Computed values

Formula	System	Functional	Volume [Å³ per atom]	measured
beta-lithium sulphate	-2.25% uniaxial deformation along [010]	r²SCAN	12	unstrained Li2SO4 (P21/c): volume 11.70 Å³/atom (diffraction)
NaCl-type strontia	-	GGA-PBE	18	volume 17.01 Å³/atom (diffraction)